Calculated properties

When RuPtAgAl [F-43m] is calculated with rVV10, the ΔHf is -0.14 eV per atom.

When Li2SiN2 [I4/mmm] is calculated with DFT-r2SCAN, the harmonic mean of the directional hole effective masses is 1.305 m0.

As measured, unstrained BaTiO3 (R3m) has a volume of 12.83 Å³/atom (diffraction). When rhombohedral BaTiO3 [R3m] (-3% uniaxial strain along [0001]) is calculated with DFT-PBEsol, the mean atomic volume is 12.4 Å3/atom.

Experimentally, CdS (F-43m) has a band gap of 2.4 eV (zincblende, 300 K, direct). When zinc-blende CdS [F-43m] is calculated with PBE0@PBE, the calculated VBM–CBM gap is 2.75 eV.

When AgAl3 [Cmmm] is calculated with DFT (LDA), the DOS near EF (about ±0.2 eV) is 0.346 states/eV per atom.

When InAl2P2As [I-4m2] is calculated with GFN1-xTB (tight binding), the Hill shear modulus is 27.43 GPa, the Hill Young's modulus EH is 72.60 GPa, the elastic stiffness constant C11 is 111.7 GPa, the elastic stiffness constant C12 is 42.25 GPa, the elastic stiffness constant C13 is 57.63 GPa and the elastic stiffness constant C33 is 80.75 GPa.

We ran DFT-PBEsol on delta′-LiAl3 [Pm-3m] and found that its Debye temperature from elastic constants is 570.3 K.

We ran DFT-PBEsol on NiMo [Pm-3m] and found that its calculated VBM–CBM gap is 0.00 eV.

We ran DFT-PBEsol on AlCu [P6_3/mmc] and found that its direction-averaged resistivity scaling figure of merit (ρ0λ) is 12.04 10⁻¹⁶ Ω m², its ρ0λ within the basal plane is 12.21 10⁻¹⁶ Ω m², its bulk resistivity × MFP, c direction is 11.71 10⁻¹⁶ Ω m², its Hill-averaged Poisson ratio is 0.311, its longitudinal sound velocity vl (polycrystalline) is 5.845 km s⁻¹ and its isotropic aggregate VS is 3.061 km s⁻¹.

When 3C-Ag (-0.75% biaxial strain in the (001) plane) is calculated with DFT-PBEsol (remark: doubtful: the k-mesh, or the interpolation on it, may be too coarse), the strain energy per atom is 0.309 meV per atom and the mean in-plane normal stress in the tension-positive convention is -0.554 GPa.

Experimentally, BP (F-43m) at ambient pressure has a volume of 11.77 Å³/atom (diffraction). We ran DFT-PBEsol on zinc-blende BP [F-43m] (at 8 GPa) and found that its mean atomic volume is 11.1 Å3/atom.

Measurements on BAsO4 (I-4) find a = 4.467, c = 6.79 Å (tetragonal) and a density of 3.642 g/cm³ (tetragonal, calculated from X-ray cell). When cristobalite-type BAsO4 [I-4] is calculated with DFT-PBEsol, the a-axis lattice constant is 4.513 angstrom, the lattice constant c is 6.806 angstrom, the density is 3.588 g/cm³, the nearest-neighbor distance averaged over all atoms is 1.513 angstrom, the shortest As–X distance (X in the first shell) is 1.714 angstrom and the maximum first-shell bond length around arsenic is 1.714 angstrom.

When YRh3Al [Pm-3m] is calculated with DFT (LDA), the DOS near EF (about ±0.2 eV) is 0.889 states/eV per atom, the Hill shear modulus is 39.88 GPa, the Hill Young's modulus EH is 109.5 GPa, the elastic stiffness constant C11 is 321.3 GPa, the elastic stiffness constant C12 is 54.16 GPa and the elastic stiffness constant C44 is 12.13 GPa.

Measurements on Si (phase not stated) at ambient pressure find an electron mass of 0.19 m_e (lowest value of the anisotropic mass). We ran SCC-DFTB (tight binding) on lonsdaleite Si (at 4 GPa) and found that its average electron effective mass is 0.13 m0.

In the lab, LaScO3 (Pnma) at ambient pressure shows a band gap of 6.0 eV (onset of optical conductivity). When LaScO3 [P-6m2] (at 6 GPa) is calculated with GW (G₀W₀@PBE), the calculated smallest valence-to-conduction band gap at the same k-point is 3.428 eV.

We ran DFT-PBEsol on CdAs2O6 [P-31m] (+2.25% uniaxial strain along [0001]) (remark: doubtful) and found that its c-axis phonon thermal conductivity κph at T = 300 K is 4.389 W/(m K).